First-principles data

Crystal; Space group; System; Theory; Volume [Å³/atom]; lab value
Ba2SiO3S; Cmc21; -; DFT-PBE; 21; -
LaSnSbO6; P6322; -; DFT-r2SCAN; 14; -
TiCa4N4; P-1; NM calculation; DFT-PBE; 16; TiCa4N4 (P-1): volume = 15.77 Å³/atom (diffraction)
MnGeO4; Pmn21; -; r2SCAN+U; 9; -
Co4YB4; P42/nmc; NM calculation; DFT-r2SCAN; 10; -
AlEu2H6Cl; P-3m1; -; DFT-r2SCAN; 14; -
RhCo2CaB2; Cmmm; -; DFT-r2SCAN; 11; -
cotunnite plumbous chloride; Pnma; -; DFT-HSE06; 28; volume = 25.91 Å³/atom (diffraction)
Tl2Pd; I4/mcm; -; DFT-r2SCAN; 23; volume = 21.58 Å³/atom (diffraction)
LaOS; Cmce; -; DFT-HSE06; 19; volume = 19.43 Å³/atom (diffraction)
HgNaSb; P63/mmc; -; DFT-r2SCAN; 29; -
Pb9Pd; I4/m; -; DFT-r2SCAN; 30; -
RuMnLaO6; P4/nmm; -; DFT-r2SCAN; 12; -
RbLiSi2; Fd-3m; -; DFT-r2SCAN; 29; -
Pb4LiCs3; Cmcm; -; DFT-PBE; 46; -
MoNa4O5; P-1; -; DFT-PBE; 13; -
cesium palladium(IV) bromide; P-3m1; -; HSEsol; 35; -
Tl8K2Se5; I422; -; r2SCAN+rVV10; 31; -
H3AsO4; P1; NM calculation; r2SCAN+rVV10; 9; -
ScCu2ErTe4; P2/m; -; r2SCAN+rVV10; 27; -
Zn5Rh2Sc; R-3m; -; DFT-r2SCAN; 15; -
TiRaO3; Pma2; -; r2SCANh; 16; -
lithium metaarsenate; Pnna; -; r2SCANh; 9; LiAsO3 (R-3): volume = 9.48 Å³/atom (diffraction)
LaLiI2; P63/mmc; -; r2SCAN+rVV10; 30; -
Be2BC; R-3m; -; r2SCAN+rVV10; 7; -
In3YCl6; P21/c; -; r2SCAN+rVV10; 30; -
PBr6Cl11; R3; -; r2SCAN+D3; 29; -
BiYSe3; P21/m; -; DFT-PBE; 31; -
Eu2H2ICl; P4mm; -; DFT-r2SCAN; 22; -
AgNa2Br3; P-3m1; -; optB86b-vdW; 25; -
magnesium thioaluminate; Pc; -; DFT-r2SCAN; 22; MgAl2S4 (Pnma): volume = 19.10 Å³/atom (diffraction)
LiGdSe2; R-3m; -; DFT-r2SCAN; 24; -